In3AlP3As (P3m1), +0.75% uniaxial strain parallel to [0001] by PBEsol+D3 -> theoretical E_g 0.45 eV
CdS (P63mc) by HSE06@PBE -> theoretical E_g 1.98 eV; vs expt.: CdS (hexagonal (greenockite)): band gap = 2.42 eV (direct)
LiFeN (P63mc), -0.75% uniaxial strain parallel to [0001] by rSCAN -> theoretical lowest direct bandgap 0.745 eV
hexagonal CdTe by PBEsol -> B_0 41 GPa; vs expt.: CdTe (zincblende, F-43m): bulk modulus = 42.5 GPa (ultrasonic)
β-TaNO (P21/c) by GLLB-SC -> theoretical lowest direct bandgap 3.752 eV; vs expt.: smallest direct gap = 2.67 eV (powder, optical)
NbW2Al (Fm-3m) by optB88-vdW -> atomic volume 16.4 Å³/atom
Ti3V3C4 (P3m1) by r2SCAN -> density of states within about 0.2 eV of the Fermi energy 0.398 states/eV per atom, spin polarization near the Fermi level 25.38 %, largest atomic spin magnetic moment 0.711 μB
ZrSnS4, atomically thin sheet, uniaxially strained in-plane by +2.4%, normal to a shortest lattice vector by HSE06@PBE -> theoretical lowest direct bandgap 1.782 eV
V2O5 (C2/m) by r2SCAN+D3(BJ)-ATM -> theoretical lowest direct bandgap 1.792 eV; vs expt.: V2O5 (Pmmn): smallest direct gap = 2.3 eV (powder, diffuse reflectance)
PtPd3CuAl3 (P4mm), (100) biaxial strain, ε = -3.6% by r2SCAN (remark: doubtful) -> strain energy 4.666 meV per atom
TaVSi4 (P2) by PET-MAD-S 1.6 (machine-learned potential) -> atomic volume 13.4 Å³/atom
antifluorite K2Te by r2SCAN -> atomic volume 45.7 Å³/atom; vs expt.: volume = 45.15 Å³/atom (diffraction)
Sc2Mn21C6 (Fm-3m) by PBE -> formation energy per atom -0.07 eV atom⁻¹
CdSnF6 (R-3) by PBE -> atomic volume 17.0 Å³/atom; vs expt.: volume = 15.06 Å³/atom (diffraction)
Au2In (P63/mmc) by r2SCAN -> theoretical density 14.73 g/cm3, ⟨d_NN⟩ 2.806 Å, lattice parameter a 4.803 Å, cell parameter along the c axis 5.742 Å, average distance from the Au site to its first coordination shell 3.040 Å
Rb2MnVF8 (P2/c) by r2SCAN -> theoretical band gap on the k-point mesh, which may exceed the true gap (0 if below 0.1 eV) 0.00 eV
CuAu-type In0.5Ga0.5As, under an applied pressure of 4.5 GPa by PBEsol -> relative volume change -6.211 %
VSnS4 (P-3m1) by PBE+D3(BJ) -> net magnetization 0.17 μB/atom
LaYSc2O6 (P4/mmm) by WC -> theoretical lowest direct bandgap 2.547 eV
Sr2HgB2O6 (R-3m) by HSE06@PBE -> theoretical E_g 3.13 eV
Hf2VC3 (C2/m) by r2SCAN -> density of states within about 0.4 eV of the Fermi energy 0.316 states/eV per atom, energy relative to the P2/m ordering -46.20 meV per atom
PdIrGe (P63/mmc) by PBEsol -> formation energy per atom -0.12 eV atom⁻¹
SnMgO2 (P4mm) by HSE06@PBE -> theoretical lowest direct bandgap 2.943 eV
ZrSi2O6 (C222) by PBE -> theoretical E_g 5.13 eV
Cd4GeSiO8 (I-4) by MACE-MPA-0 (machine-learned potential) -> atomic volume 14.7 Å³/atom
NiAl2 (P-3m1) by PBE -> density of states within about 0.2 eV of the Fermi energy 0.385 states/eV per atom, Fermi velocity averaged over the Fermi surface 6.311 10⁵ m/s
CSi7 (P-4m2) by PBEsol -> density of states within about 0.2 eV of the Fermi energy 0.059 states/eV per atom, Hill shear modulus 65.60 GPa, Hill-averaged Young's modulus 163.7 GPa, elastic modulus C11 191.3 GPa, elastic modulus C12 57.10 GPa, elastic modulus C13 72.98 GPa
LiScO2 (P41212) by r2SCAN -> average electron effective mass 0.62 mₑ
Sn3Ge2Si (Cm), -2.4% uniaxial strain parallel to [100] by r2SCAN -> atomic volume 27.7 Å³/atom
Cu3Ni3P4Cl4 (Imm2) by PBE -> theoretical E_g 0.00 eV
Zr3WRu2Si3 (Amm2), (100) biaxial strain, ε = +1.5% by PBE -> theoretical E_g 0.00 eV
AgV2TiF11 (C2/m) by r2SCAN -> net magnetization 0.00 μB/atom